{"compound": "zinc(II) oxide(10-10) surface", "system": "8.4 Å thick film", "method": "PW91", "ionization potential (IP) [eV]": 5.83, "measured": "ionisation energy 7.82 eV ((10-10) face)"}
{"compound": "c-boron nitride", "method": "TPSS", "calculated band gap [eV]": 4.58, "measured": "band gap 6.1 eV (zinc blende, indirect)"}
{"compound": "Au2K10AsP3", "space_group": "P3m1", "method": "revPBE", "enthalpy of formation [eV atom⁻¹]": -0.39}
{"compound": "B2 CoFe(110) surface", "space_group": "Pm-3m", "system": "9.9 Å thick film", "method": "DFT-PBEsol", "mean nearest-neighbor separation [Å]": 2.385, "film thickness (nucleus to nucleus) [Å]": 7.968, "shortest interatomic distance [Å]": 2.324}
{"compound": "ZrWS2Te2", "space_group": "P-6m2", "system": "selenium replacing tellurium, 1 of 8 replaced", "method": "rVV10", "energy of substitution [eV]": -0.62}
{"compound": "YScInN3", "space_group": "P3m1", "system": "neutral H interstitial, 24-atom cell, from the pure elements", "method": "DFT-PBE", "formation energy E_f [eV]": 1.19}
{"compound": "CuNiCo(100) surface", "space_group": "Imm2", "system": "6.1 Å thick film", "method": "DFT-PBEsol", "specific surface energy [J m⁻²]": 2.48}
{"compound": "HfTi3O8", "space_group": "Cmmm", "system": "neutral O vacancy (site 1 of 3), 24-atom cell", "method": "DFT-PBEsol", "average nearest-neighbor outward relaxation at the defect site [Å]": 0.377, "max. displacement of host atoms [Å]": 0.443}
{"compound": "GaInAsP", "space_group": "I212121", "method": "PET-OMAD-S (machine-learned potential)", "enthalpy of formation [eV atom⁻¹]": -0.26}
{"compound": "Pd2TeSe3", "space_group": "P21", "system": "free-standing 2D crystal, N = 2 layers", "method": "rev-vdW-DF2", "calculated smallest direct gap [eV]": 0.841}
{"compound": "Al4PAs3", "space_group": "Pmm2", "method": "DFT (r2SCAN)", "length of lattice vector a [Å]": 3.977, "b [Å]": 7.955, "lattice parameter c [Å]": 5.623}
{"compound": "Si3C2Ge", "space_group": "P21", "method": "DFT (r2SCAN)", "length of lattice vector a [Å]": 3.291, "b [Å]": 5.541, "lattice parameter c [Å]": 8.882}
{"compound": "MnAl2Te4", "space_group": "Fmm2", "system": "Ga substituting for Mn, 1 in 4", "method": "DFT-PBEsol", "energy of substitution [eV]": -0.13}
{"compound": "Mg4Sn3SiN8", "space_group": "P3m1", "method": "PET-OMAD-S+D3(BJ) (machine-learned potential)", "enthalpy of formation [eV atom⁻¹]": -0.60}
{"compound": "W2SSeTe2", "space_group": "P3m1", "system": "neutral hydrogen interstitial, 24 atoms per supercell, pure elements as reference", "method": "DFT (LDA)", "remark": "doubtful: it includes the strain energy of another functional's geometry", "formation energy E_f [eV]": 0.88}
{"compound": "cesium hexafluoroantimonate(11-20) surface", "space_group": "R-3", "system": "12.2 Å thick film", "method": "PET-OMAD-S (machine-learned potential)", "specific surface energy [J m⁻²]": 0.07}
{"compound": "Mg2GeSiO6", "space_group": "R3", "system": "neutral magnesium vacancy (site 2 of 2), 40 atoms per supercell, pure elements as reference", "method": "vdW-DF2", "remark": "doubtful: it includes the strain energy of another functional's geometry", "formation energy E_f [eV]": 8.62}
{"compound": "In2CuAgS4(100) surface", "space_group": "I-4", "system": "14.0 Å thick film", "method": "DFT (r2SCAN)", "conduction band minimum below the vacuum level [eV]": 4.13}
{"compound": "In3PAsSb", "space_group": "Imm2", "method": "PET-MAD-S 1.6 (machine-learned potential)", "volume per atom [Å³ per atom]": 29.5}
{"compound": "W2S3Se", "space_group": "P3m1", "method": "DFT (r2SCAN)", "calculated widest gap in the density of states around E_F [eV]": 0.942, "calculated energy of the lowest unoccupied state relative to the highest occupied state [eV]": 0.942}
{"compound": "iridium", "system": "substitutional palladium dopant, 1 of 27 replaced", "method": "RPBE", "average DOS within approximately ±0.4 eV of the Fermi level [states/eV per atom]": 0.988}
{"compound": "PtNiSi2", "space_group": "P4mm", "system": "(110) surface, 9.2 Å film", "method": "vdW-DF2", "remark": "doubtful: it includes the strain energy of another functional's geometry", "specific surface energy [J m⁻²]": 0.25}
{"compound": "thallium gallium diselenide(100) surface", "space_group": "I4/mcm", "system": "11.7 Å thick film", "method": "DFT-PBEsol", "conduction band minimum below the vacuum level [eV]": 4.84}
{"compound": "Mo2Te3S", "space_group": "Cm", "system": "free-standing 2D crystal, 1L", "method": "rVV10", "enthalpy of formation [eV atom⁻¹]": -0.25}